DFT results

r2SCAN, of the electrons alone, at long wavelengths gives Cs2ZrS2Cl2 (space group I4/mmm) an index of refraction (n) of 2.188 and an optical birefringence of 0.635.

r2SCAN predicts that InSnTe2 (space group #166) has an atomic volume of 31.2 Å3/atom.

r2SCAN+D4 gives LaLuO2I2 (space group #99) a density of 6.67 g/cm³ and an energy relative to competing phases of 39 meV atom⁻¹.

r2SCAN predicts that TiGeO4 (space group #119) has a density of 4.62 g/cm³ and an energy relative to competing phases of 56 meV atom⁻¹.

r2SCAN predicts that Ni3Pt3SnTe2 (space group I4mm) has an E_f of -0.18 eV/atom.

r2SCAN predicts that SrPb(CO3)2 (space group #6) has an E_f of -1.96 eV/atom.

the Bethe-Salpeter equation (on r2SCAN's bands, from G0W0's gap) gives ordered Mg3.5Hg0.5Ta2O9 (space group #143) (gap: G0W0) a calculated first bright exciton energy (based on the G0W0 gap) of 4.40 eV.

r2SCAN with the coupling to phonons predicts that Hf3Ge2 (space group #127) has a Sommerfeld constant γ from r2SCAN of 11.17 mJ/(mol K²).

r2SCAN+rVV10 predicts that K2MgGeSe4 (space group #121) has a density of 3.86 g/cm³, an energy relative to competing phases of -16 meV atom⁻¹ and an E_coh per atom of 3.46 eV/atom.

r2SCAN+rVV10 predicts that K2PtAs2 (space group Cmcm) has an atomic volume of 29.4 Å3/atom.

HSE06+D3 predicts that SbAsO3 (space group #7) (remark: without LO-TO splitting) has a highest optical phonon frequency at Γ of 828 cm^-1.

r2SCAN, of the electrons alone, at long wavelengths predicts that NaZnP (space group #129) has an index of refraction (n) of 2.805 and an optical birefringence of 0.459.

Measurements on SnF2 (monoclinic, C2/c) find a density of 4.875 g/cm³ (single crystal, 293 K, X-ray). optB86b-vdW predicts that β-SnF2 (space group P212121) has a density of 5.01 g/cm³ and an energy relative to competing phases of -39 meV atom⁻¹.

r2SCAN predicts that Li2LaAg (space group #63) has a density of 4.54 g/cm³, an energy relative to competing phases of 39 meV atom⁻¹, an E_coh per atom of 2.58 eV/atom and a N(E_F) of 0.67 per eV per atom.

r2SCAN+D4 predicts that ThGeTe4 (space group #99) has an atomic volume of 30.6 Å3/atom.

r2SCAN gives GdReH9 (space group #187) a density of 7.01 g/cm³, an energy relative to competing phases of 44 meV atom⁻¹, an E_coh per atom of 3.16 eV/atom and a N(E_F) of 0.06 per eV per atom.

Experimentally, Na3AlP2 (Ibam) has a volume of 22.63 Å³/atom (diffraction). r2SCAN gives Na3AlP2 (space group #72) an atomic volume of 22.3 Å3/atom.

r2SCAN gives Li2CdGe3 (space group #122) an atomic volume of 19.1 Å3/atom.

r2SCAN predicts that SrRe2O8 (space group #147) has a calculated bandgap of 4.61 eV.

r2SCAN predicts that Rb2NbVO6 (space group #12) has a net magnetization of 0.00 μB/atom.

r2SCAN gives Hg3As2O6 (space group #162) an E_f of -0.93 eV/atom.

PBEsol gives Li2InPb (space group #225) an E_f of -0.29 eV/atom.

HSE06, of the electrons alone, at long wavelengths gives ordered GaSb0.5P0.5 (space group #115) an optical birefringence of 0.037 and an index of refraction (n) of 3.390.

r2SCAN+rVV10 gives ordered Cd0.8Zn0.2Te (space group #82) a density of 5.77 g/cm³, an energy relative to competing phases of 2 meV atom⁻¹ and an E_coh per atom of 2.47 eV/atom.

r2SCAN predicts that NaOsO3 (space group #63) (spin polarisation off) has an atomic volume of 10.7 Å3/atom.

r2SCAN gives Al3B4 (space group #71) a net magnetization of 0.00 μB/atom.

PBEsol predicts that Li2PtF (space group #166) has a ρ(300 K) for 8 nm × 8 nm wire of 10.7 μΩ cm.

r2SCAN+rVV10 predicts that BiSeCl (space group #62) has an atomic volume of 28.4 Å3/atom.

r2SCAN gives Pt3B (space group #8) an energy relative to competing phases of 13 meV atom⁻¹ and a N(E_F) of 0.35 per eV per atom.

r2SCAN predicts that KH2AsO4 (space group Fdd2) has a net magnetization of 0.00 μB/atom.

rev-vdW-DF2 predicts that PbHgBr4 (space group #12) has an E_f of -0.64 eV/atom.

r2SCAN+rVV10 predicts that Cs2AgGeBr2Cl4 (space group I4/mmm) has a density of 4.36 g/cm³, an energy relative to competing phases of 18 meV atom⁻¹, an E_coh per atom of 3.13 eV/atom and a N(E_F) of 0.13 per eV per atom.